Q: What does DFT-PBE give for GeSi2O6 in C2 (-0.75% uniaxial strain along [001])?
A: The lattice constant a is 8.827 Å, the cell parameter along the b axis is 5.011 Å, the cell parameter along the c axis is 5.533 Å, the volumetric mass density is 3.051 g/cm^3, the mean NN distance is 1.644 Å and the shortest Ge nearest-neighbour distance is 1.752 Å.

Q: What does rigid-ion Morse (force field) give for scandium aluminate (ScAlO3) in R3 (-1% biaxial strain in the (0001) plane)?
A: The strain energy per atom is 2.891 meV per atom and the mean in-plane normal stress in the tension-positive convention is -4.630 GPa.

Task: estimate the DFT-r2SCAN result for Hf2TiCN2 in Imm2 (on the lattice of Hf2ZrCN2).
Answer: electronic density of states near the Fermi level (within about 0.2 eV) 0.334 states/eV per atom

Task: estimate the MACE-MPA-0 (machine-learned potential) result for Ir2CoPtAl4 in Cmmm.
Answer: atomic volume 13.4 Å3/atom

Task: estimate the MACE-MPA-0 (machine-learned potential) result for Mg2ZnO3 in C2/m.
Answer: atomic volume 9.8 Å3/atom

Task: estimate the HSE06@PBE result for GaAlO3 in Cm (-3% biaxial strain in the (001) plane).
Answer: calculated band gap 5.29 eV
Experimentally, GaAlO3 (alloy, R-3c) has a band gap of 6.45 eV (film, XPS energy-loss onset).

Q: What does DFT-PBE give for Cu8SbAs3 in Amm2 (-0.5% biaxial strain in the (010) plane)?
A: The calculated band gap is 0.00 eV.

Q: What does DFT-PBE give for titanium (Ti) in P6/mmm (at 12 GPa)?
A: The ρ0 × λ (∥ c) is 12.74 10⁻¹⁶ Ω m².